TaSi2C3 in P3m1, no. 156 by optB88-vdW (remark: doubtful: it includes the strain energy of another functional's geometry) => E_form -0.1 eV atom⁻¹
VSnSe4 (vanadium tin selenide), freestanding sheet, +0.8% biaxial strain in its plane by DFT (PBEsol) => calculated E_gap 0.0 eV
ordered W0.25Mo0.75O3 in Pm, no. 6, +4.5% biaxial strain in the (001) plane, other dimensions held by HSE06@PBE => calculated E_gap 3.6 eV
SrCaHfTiO6 in F-43m by DFT (PBE) => E_form -3.2 eV atom⁻¹
Nb3V2CN4 in Amm2 by DFT (PBEsol) => density of electronic states g(E) within roughly 0.2 eV on either side of the Fermi level 0.413 states/eV per atom
Er3FeCrS7 (erbium iron chromium sulfide) in P63, no. 173 by DFT (PBE) (remark: 4f levels left out) => calculated band gap on the k-point mesh, which may exceed the true gap (0 if below 0.1 eV) 0.31 eV
intermetallic FeCo5 in P2/m, no. 10 by PET-OMat-S (machine-learned potential) => volume per atom 11 A^3/atom
Cs3ZnCl5 in I4/mcm by DFT (PBEsol) => E_form -1.8 eV atom⁻¹
AsTe in Fm-3m, no. 225, +0.5% biaxial strain in the (001) plane by SevenNet-l3i5 (machine-learned potential) => volume per atom 26 A^3/atom
YInGa2O6 (yttrium indium gallium oxide) in P-3m1, no. 164 by DFT (PBE) => volume per atom 13 A^3/atom
LuScSi2O7 in C2/m, no. 12, C2 order with 67% unlike pairs by HSE06 hybrid DFT (remark: doubtful: it includes the strain energy of another functional's geometry) => energy per atom referenced to the C2-ordered phase with 100% unlike pairs 0.215 meV/atom
Sb2SeTe2 in C2/m, no. 12 by DFT-LDA (remark: doubtful: the gap is so narrow that the bands may be crossed or inverted) => calculated minimum vertical band gap 0.024 eV [experiment: Sb2SeTe2 (alloy, R-3m): band gap = 0.42 eV (98 K, FTIR)]